Calculated properties

Compound  Space group  Case  Functional  Remark  Result  experiment
CdTeSe2  C2/m  -  DFT-r2SCAN  -  length of lattice vector a 7.564 Å; b-axis lattice constant 3.997 Å; c 7.924 Å; mass per unit volume 6.222 g cm⁻³; average nearest-neighbour interatomic distance 2.708 Å; β (conventional cell) 117.6 degrees  -
GaTeSiAs  -  sheet  HSE06+D3  -  length of lattice vector a 3.848 Å; average nearest-neighbour interatomic distance 2.454 Å; thickness between the outermost atoms 4.761 Å  -
IrAl₂  Fm-3m  -  DFT-r2SCAN  -  length of lattice vector a 5.851 Å; mass per unit volume 8.165 g cm⁻³; average nearest-neighbour interatomic distance 2.533 Å; mean separation ⟨d⟩ between iridium and its 8 closest neighbors 2.533 Å  -
Cs2CeI5Br  Cm  -  DFT-r2SCAN  -  length of lattice vector a 14.40 Å; b-axis lattice constant 8.435 Å; c 6.919 Å; mass per unit volume 4.431 g cm⁻³; average nearest-neighbour interatomic distance 3.184 Å; β (conventional cell) 92.12 degrees  -
alpha-CuInSe₂  -  -  DFT-r2SCAN  -  length of lattice vector a 5.805 Å; c 11.67 Å; mass per unit volume 5.679 g cm⁻³; average nearest-neighbour interatomic distance 2.473 Å; mean separation ⟨d⟩ between indium and its 4 closest neighbors 2.621 Å  a = 5.785, c = 11.57 Å (chalcopyrite, 298 K), density 5.75 g/cm³
Sc₂AuTl  P4/mmm  -  DFT-r2SCAN  -  length of lattice vector a 3.442 Å; c 7.166 Å; mass per unit volume 9.606 g cm⁻³; average nearest-neighbour interatomic distance 2.979 Å; mean separation ⟨d⟩ between thallium and its 14 closest neighbors 3.277 Å  -
Nb₃Ru  Cmcm  -  DFT-r2SCAN  -  length of lattice vector a 6.455 Å; b-axis lattice constant 9.085 Å; c 4.560 Å; mass per unit volume 9.433 g cm⁻³; average nearest-neighbour interatomic distance 2.780 Å; mean separation ⟨d⟩ between niobium and its 8 closest neighbors 2.791 Å  -
TaNb₂Si₂  P4/mbm  -  DFT-r2SCAN  -  length of lattice vector a 6.708 Å; c 3.504 Å; mass per unit volume 8.910 g cm⁻³; average nearest-neighbour interatomic distance 2.531 Å; mean separation ⟨d⟩ between silicon and its 9 closest neighbors 2.622 Å  -
W  Im-3m  -  DFT-r2SCAN  -  length of lattice vector a 3.169 Å; mass per unit volume 19.18 g cm⁻³; average nearest-neighbour interatomic distance 2.744 Å; mean separation ⟨d⟩ between tungsten and its 8 closest neighbors 2.744 Å  a = 3.165 Å (α, bcc, 298 K), density 19.3 g/cm³ (bcc, wire)
LaCmCl₆  P-6  -  DFT-PBEsol  -  length of lattice vector a 7.371 Å; c 4.222 Å; mass per unit volume 5.004 g cm⁻³; average nearest-neighbour interatomic distance 2.865 Å; mean separation ⟨d⟩ between chlorine and its 3 closest neighbors 2.884 Å  -
ScCu₂Al₃  P6/mmm  -  DFT-r2SCAN  -  length of lattice vector a 5.201 Å; c 3.987 Å; mass per unit volume 4.497 g cm⁻³; average nearest-neighbour interatomic distance 2.580 Å; mean separation ⟨d⟩ between aluminum and its 8 closest neighbors 2.548 Å  -
CrB-type NiB  -  -  DFT-r2SCAN  -  length of lattice vector a 2.920 Å; b-axis lattice constant 7.307 Å; c 2.962 Å; mass per unit volume 7.306 g cm⁻³; average nearest-neighbour interatomic distance 1.934 Å; mean separation ⟨d⟩ between boron and its 2 closest neighbors 1.783 Å  a = 2.925, b = 7.396, c = 2.966 Å (diffraction, on the paper's own axes), density 7.13 g/cm³ (CrB type)
TaFe2Pt  P4/mmm  -  DFT-PBEsol  -  length of lattice vector a 3.807 Å; c 3.656 Å; mass per unit volume 15.28 g cm⁻³; average nearest-neighbour interatomic distance 2.639 Å; mean separation ⟨d⟩ between tantalum and its 12 closest neighbors 2.657 Å  -
Ti3In  Pmmn  -  DFT-r2SCAN  -  length of lattice vector a 4.789 Å; b-axis lattice constant 5.710 Å; c 5.279 Å; mass per unit volume 5.946 g cm⁻³; average nearest-neighbour interatomic distance 2.837 Å; mean separation ⟨d⟩ between indium and its 12 closest neighbors 2.954 Å  -
Ti2Au  I4/mmm  -  DFT-r2SCAN  -  length of lattice vector a 3.014 Å; c 11.22 Å; mass per unit volume 9.541 g cm⁻³; average nearest-neighbour interatomic distance 2.825 Å; mean separation ⟨d⟩ between gold and its 12 closest neighbors 2.901 Å  -
Sr₂Fe₂As₂N  C2/m  -  DFT-PBEsol  -  length of lattice vector a 10.92 Å; b-axis lattice constant 3.892 Å; c 7.056 Å; mass per unit volume 6.024 g cm⁻³; average nearest-neighbour interatomic distance 2.181 Å; β (conventional cell) 124.0 degrees  -
HfBiTe  -  two-dimensional crystal, bilayer, 0° twist, Te atop Hf  r2SCAN+D3(BJ)  -  length of lattice vector a 3.744 Å; average nearest-neighbour interatomic distance 2.906 Å; thickness between the outermost atoms 11.53 Å; spacing d between monolayer centers in the bilayer 7.525 Å  -
Hf₃Pt₂Ni  P2₁/m  -  DFT-r2SCAN  -  length of lattice vector a 5.363 Å; b-axis lattice constant 4.255 Å; c 9.446 Å; mass per unit volume 15.28 g cm⁻³; average nearest-neighbour interatomic distance 2.711 Å; β (conventional cell) 97.17 degrees  -
Ga₂SSe₂  I4₁md  -  DFT-HSE06  -  length of lattice vector a 7.010 Å; c 11.34 Å; mass per unit volume 3.927 g cm⁻³; average nearest-neighbour interatomic distance 2.305 Å; mean separation ⟨d⟩ between gallium and its 4 closest neighbors 2.399 Å  -
SnHgSe₂  -  two-dimensional crystal, 2L, θ = 0°, Se-over-hollow registry  r2SCAN+D3(BJ)  -  length of lattice vector a 4.210 Å; average nearest-neighbour interatomic distance 2.674 Å; thickness between the outermost atoms 13.10 Å; spacing d between monolayer centers in the bilayer 8.040 Å  -
Y₂Fe₂In  Cmmm  -  DFT-r2SCAN  -  length of lattice vector a 3.697 Å; b-axis lattice constant 13.54 Å; c 4.140 Å; mass per unit volume 6.481 g cm⁻³; average nearest-neighbour interatomic distance 2.573 Å; mean separation ⟨d⟩ between iron and its 2 closest neighbors 2.098 Å  -
LaRhBN  P4/nmm  -  DFT-r2SCAN  -  length of lattice vector a 3.878 Å; c 7.478 Å; mass per unit volume 7.876 g cm⁻³; average nearest-neighbour interatomic distance 1.911 Å; average N nearest-neighbor distance 1.467 Å  -
MgCN2  R-3m  -  DFT-HSE06  -  length of lattice vector a 3.270 Å; c 14.10 Å; mass per unit volume 2.454 g cm⁻³; average nearest-neighbour interatomic distance 1.466 Å; mean separation ⟨d⟩ between magnesium and its 6 closest neighbors 2.200 Å  a = 3.273, c = 14.128 Å (powder X-ray diffraction)
MgFePt2  Pmmm  -  DFT-PBEsol  -  length of lattice vector a 2.805 Å; b-axis lattice constant 3.608 Å; c 5.697 Å; mass per unit volume 13.54 g cm⁻³; average nearest-neighbour interatomic distance 2.678 Å; mean separation ⟨d⟩ between platinum and its 12 closest neighbors 2.738 Å  -
post-perovskite NaZnF₃  -  -  DFT-PBEsol  -  length of lattice vector a 3.043 Å; b-axis lattice constant 10.10 Å; c 7.433 Å; mass per unit volume 4.224 g cm⁻³; average nearest-neighbour interatomic distance 2.085 Å; mean separation ⟨d⟩ between zinc and its 6 closest neighbors 2.042 Å  -
LiYbAg₂P₂  P-3m1  -  DFT-r2SCAN  -  length of lattice vector a 4.226 Å; c 6.764 Å; mass per unit volume 7.263 g cm⁻³; average nearest-neighbour interatomic distance 2.619 Å; mean separation ⟨d⟩ between phosphorus and its 10 closest neighbors 2.830 Å  -
L12 TiCo₃  Pm-3m  -  DFT-r2SCAN  doubtful  length of lattice vector a 3.586 Å; mass per unit volume 8.090 g cm⁻³; average nearest-neighbour interatomic distance 2.536 Å; mean separation ⟨d⟩ between cobalt and its 12 closest neighbors 2.536 Å  a = 3.612 Å (295 K)
RbAlBiH  R3m  -  DFT-HSE06  -  length of lattice vector a 4.490 Å; c 20.04 Å; mass per unit volume 4.590 g cm⁻³; average nearest-neighbour interatomic distance 2.243 Å; mean separation ⟨d⟩ between bismuth and its 3 closest neighbors 2.772 Å  -
HfZrN₂O  I4mm  -  DFT-HSE06  -  length of lattice vector a 3.985 Å; c 10.93 Å; mass per unit volume 6.005 g cm⁻³; average nearest-neighbour interatomic distance 2.019 Å; mean separation ⟨d⟩ between zirconium and its 5 closest neighbors 2.111 Å  -
TiHfCN  C2/m  -  DFT-r2SCAN  -  length of lattice vector a 10.38 Å; b-axis lattice constant 3.147 Å; c 5.450 Å; mass per unit volume 9.560 g cm⁻³; average nearest-neighbour interatomic distance 2.199 Å; β (conventional cell) 100.1 degrees  -
CaSnO₃  Cmcm  -  DFT-HSE06  -  length of lattice vector a 3.120 Å; b-axis lattice constant 10.37 Å; c 7.525 Å; mass per unit volume 5.643 g cm⁻³; average nearest-neighbour interatomic distance 2.120 Å; mean separation ⟨d⟩ between calcium and its 8 closest neighbors 2.483 Å  CaSnO3 (perovskite type, Pnma): density 5.572 g/cm³ (X-ray cell volume)
PdAg₂Se  Cmcm  -  DFT-r2SCAN  -  length of lattice vector a 8.158 Å; b-axis lattice constant 6.233 Å; c 5.839 Å; mass per unit volume 8.974 g cm⁻³; average nearest-neighbour interatomic distance 2.552 Å; mean separation ⟨d⟩ between silver and its 13 closest neighbors 3.085 Å  -